Crystal; Space group; System; expt.; Functional; Remark; Volume [Å³ per atom]
palladium platinum nickel silicide (PdPt2Ni3Si6); P4mm; -; -; SevenNet-l3i5 (machine-learned potential); -; 13.1
C3 Ge2; R3m; -; -; GFN1-xTB (tight binding); -; 11.4
B1 Ga1 P2; R3m; (0001)-plane biaxial strain: +1.6%; -; PBEsol+D3(BJ); -; 16.0
barium lanthanum sulfide (Ba3La2S6); I4/mmm; -; -; GGA-PBEsol; -; 32.4
ordered Hg0.375Zn0.625S; Pm; uniaxially strained by +1% along [010]; -; Stillinger-Weber (force field); -; 21.8
NaCl-type LiH; -; (001)-plane biaxial strain: +2%; unstrained LiH (Fm-3m): volume 8.45 Å³/atom (diffraction); GGA-PBEsol; -; 8.1
Cu2 Ga2 S1 Se3; C2; -; -; GGA-PBE; -; 21.9
Zn5Se3Te2; Imm2; -1% uniaxial strain along [001]; -; r²SCAN; -; 24.9
Tl3AsSe3; R3m; -; volume 28.50 Å³/atom (diffraction); PET-OMat-S (machine-learned potential); -; 31.4
barium zirconium titanium oxide (Ba2ZrTiO6); Amm2; (001)-plane biaxial strain: +3%; -; rigid-ion Morse (force field); doubtful; 14.4
Br6 K2 Se1; Fm-3m; -; volume 30.91 Å³/atom (diffraction); r²SCAN; -; 32.1
zirconium nickel arsenide (ZrNi4As2); P42/mnm; -; -; PET-MAD-S 1.6 (machine-learned potential); -; 13.1
barium yttrium oxide (BaYO3); Imma; -; -; AM05; -; 16.7
yttrium tantalum niobium oxide (Y6TaNbO14); C2/m; (010)-plane biaxial strain: +1.5%; -; GGA-PBE; -; 13.6
HgCdSTe; R3m; at 1 GPa; -; RPBE; -; 31.8
tantalum tungsten molybdenum carbide (TaWMo2C4); P-6m2; -; -; GGA-PBE; -; 12.4